At the DFT (PBEsol) level, Sb2S3 (space group P21/m) shows a crystal density of 4.279 g/cc, an average distance from each atom to its closest neighbor of 2.532 angstrom, a unit cell dimension a of 7.779 angstrom, a b-axis lattice constant of 3.833 angstrom, a cell length c of 8.961 angstrom and a β angle of the conventional unit cell of 99.31 degrees. Measurements on Sb2S3 (stibnite, Pnma) find a density of 4.63 g/cm³ (calculated from X-ray cell).
At the DFT (PBEsol) level, Ba2TlPCl2 (space group P-6m2) ((0001) biaxial strain, ε = +1.5%) shows a conduction-band effective mass of 0.35 m_e.
At the r2SCAN meta-GGA level, CoPtPd2 (space group Pmmm) shows a calculated E_gap of 0.00 eV.
According to DFT (PBEsol), La2PdPtGe2N2 (space group P-4m2) has an average volume per atom of 17.2 Å3/atom.
According to DFT (PBEsol), ordered Sc0.25Al0.75N (space group R3m) ((11-20) biaxial strain, ε = -2.25%) has an elastic strain energy of 13.73 meV atom⁻¹ and a direction-averaged in-plane stress σip (positive for tension) of -8.433 GPa.
At the GW (G₀W₀@HSE06) level, Ta2O5 (space group C2/m) (+1.6% uniaxial strain along [001]) shows a calculated lowest direct band-gap energy E_dir of 5.795 eV. Experiment gives unstrained Ta2O5 (Amm2) a band gap of 4.0 eV (powder, diffuse reflectance).
According to DFT (PBEsol), GdAgOSe (space group P4/nmm) has a crystal density of 8.364 g/cc, an average distance from each atom to its closest neighbor of 2.506 angstrom, a unit cell dimension a of 3.946 angstrom, a cell length c of 9.184 angstrom and a ⟨d⟩ from the Ag site to its 8 NNs of 2.765 angstrom.
At the DFT (PBEsol) level, CoPt2Ni8 (space group C2/m) ((010) biaxial strain, ε = -1%) shows an average volume per atom of 11.3 Å3/atom.
At the SCAN level, Ba2CoB2O6 (space group R-3m) ((0001) biaxial strain, ε = +3.6%) shows a calculated E_gap of 0.00 eV.
According to rev-vdW-DF2, CB4Cl6O (space group R3m) has a calculated lowest direct band-gap energy E_dir of 4.027 eV.
According to r2SCAN+D3(BJ), TaWMo2S8 (space group Cm) (-2.4% biaxial strain in the (100) plane) has an average volume per atom of 17.5 Å3/atom.
At the r2SCAN meta-GGA level, ZnAl4As4S (space group R3m) shows an elastic tensor component C13 of 37.69 GPa, an elastic tensor component C33 of 150.4 GPa, an elastic tensor component C44 of 37.66 GPa, a Poisson's ratio (Voigt–Reuss–Hill average) of 0.260, a longitudinal wave speed cL in a polycrystal of 5.919 km s⁻¹ and a transverse acoustic velocity vT in polycrystalline form of 3.371 km s⁻¹.
According to HSE06 hybrid DFT, Mo10B4AsP (space group I422) has an average volume per atom of 12.4 Å3/atom.
According to PET-OMat-S (machine-learned potential), La9Ni2Sn3 (space group P-3m1) has a polycrystalline shear modulus in the Voigt-Reuss-Hill approximation of 17.10 GPa, an E_Hill of 44.59 GPa, an elastic tensor component C11 of 60.78 GPa, an elastic tensor component C12 of 26.55 GPa, an elastic tensor component C13 of 25.77 GPa and an elastic tensor component C33 of 63.46 GPa.
At the EAM (force field) level, Au3Cu2 (space group R-3m) shows a K0 of 151 GPa.
According to DFT (PBEsol), Li3GaTe4 (space group I-42m) (remark: without LO-TO splitting) has a highest phonon wavenumber at q = 0 (without LO–TO splitting) of 432 cm^-1.